{"compound": "ilmenite CdTiO3", "space_group": "R-3", "method": "HSE06", "calculated VBM–CBM gap [eV]": 4.67, "measured": "CdTiO3 (R-3): band gap 3.98 eV (film, 125.07 nm, UV-Vis transmission)"}
{"compound": "Ni5Ca3O12", "space_group": "R3, rhombohedral", "method": "r²SCAN", "E_form [eV per atom]": -1.62}
{"compound": "LiWO2", "space_group": "F-43m", "method": "r²SCAN", "magnetic moment per atom [μ_B/atom]": 0.00}
{"compound": "MnRuAl", "space_group": "P3m1", "method": "r²SCAN", "crystallographic density Dx [g/cc]": 7.54, "energy relative to competing phases [meV/atom]": 9, "cohesion energy [eV per atom]": 4.88, "electronic density of states at the Fermi level N(EF) [per eV per atom]": 0.40}
{"compound": "TlZr2C MAX phase", "method": "r²SCAN", "modulus of rigidity [GPa]": 82, "elastic modulus (E) [GPa]": 203}
{"compound": "MnNiAs", "space_group": "F-43m", "system": "transition: Curie", "method": "PBE linear response, Monte Carlo", "TC (linear response) [K]": 1073}
{"compound": "CoRbO2", "space_group": "P21, monoclinic", "method": "r²SCAN+U", "average volume per atom [Å³/atom]": 16.4}
{"compound": "AlK4RbO4", "space_group": "Pmmn, orthorhombic", "method": "r²SCAN", "magnetic moment per atom [μ_B/atom]": 0.00}
{"compound": "SnScS2Cl", "space_group": "Pnma, orthorhombic", "method": "PBE", "average volume per atom [Å³/atom]": 25.6}
{"compound": "NaMn2AlO6", "space_group": "R3", "method": "HSE06", "calculated VBM–CBM gap [eV]": 2.85}
{"compound": "ScTl3F6", "space_group": "Fm-3m, cubic", "method": "r²SCAN0", "E_form [eV per atom]": -2.89}
{"compound": "Mn3F8", "space_group": "C2/m, monoclinic", "method": "r²SCAN+rVV10", "average volume per atom [Å³/atom]": 12.8}